formula	space group	system	measured	theory	remark	result
Sn2TiS6	C2/m	-	-	HSE03	-	calculated smallest direct gap 1.177 eV
Janus SnSSe	P3m1	+2.4% uniaxial strain along [11-20]	-	PBE+D3(BJ)	-	effective mass of electrons 0.32 m0
Sr2HfTaO6	P4/mmm	-	-	MACE-MPA-0 (machine-learned potential)	without LO-TO splitting	maximum zone-center phonon frequency (no LO-TO splitting) 681 cm^-1
BN	P-6m2	-	BN (c-BN, F-43m): bulk modulus = 398.6 GPa	GFN1-xTB (tight binding)	-	B_0 125 GPa
Mg6S4SeTe	P3m1	-	-	PET-OMat-S (machine-learned potential)	-	mean atomic volume 25 Å³/atom
CsLi2CuS2	P-6m2	-	-	r2SCAN	-	density of states within about 0.2 eV of the Fermi energy 0.125 states/eV per atom
In3GaS4	-	sheet	-	HSE06@PBE	doubtful	IP 6.9 eV
IrAgCd4Al2	R3m	at 5 GPa	-	PBE	-	density of states within about 0.2 eV of the Fermi energy 0.369 states/eV per atom
hexagonal CdTe	P6_3mc	-	CdTe (F-43m): hole mass = 0.72 mₑ (of the heavy hole)	r2SCAN	-	harmonic average of the effective mass of holes over crystal directions 0.246 m0
wurtzite ZnS	P63mc	-	-	Stillinger-Weber (force field)	-	structural energy difference relative to the R3m form 0.00 meV atom⁻¹
CrPS4	C2/m	non-spin-polarized	-	PBE+U	doubtful: it includes the strain energy of another functional's geometry	energy relative to the FM-initialized state 3195 meV per Cr atom
CoAl3	Pm-3m	-	-	MEAM (force field)	-	lowest optical phonon frequency at Γ (imaginary shown as negative) 190.2 cm^-1
BaLaRu2O6	Fm-3m	-	-	PBE	-	mean atomic volume 13 Å³/atom
Bi3AsSe6	-	sheet, +4.8% uniaxial strain along the shortest lattice vector, other dimensions fixed	-	PBE0@PBE	-	calculated smallest direct gap 2.094 eV
Cu2ZnZrS4	I-42m	-0.75% uniaxial strain along [001]	-	PBEsol	-	mean atomic volume 19 Å³/atom
cristobalite-type BPO4	I-4	-	volume = 10.38 Å³/atom (diffraction)	PBEsol	-	mean atomic volume 11 Å³/atom